How well do first-principles methods describe C12H12CuN2O8 (P-1)?

Volume
- calculated, r2SCAN+rVV10: 9.09 Å³/atom
- measured: 9.74 Å³/atom (296 K, diffraction)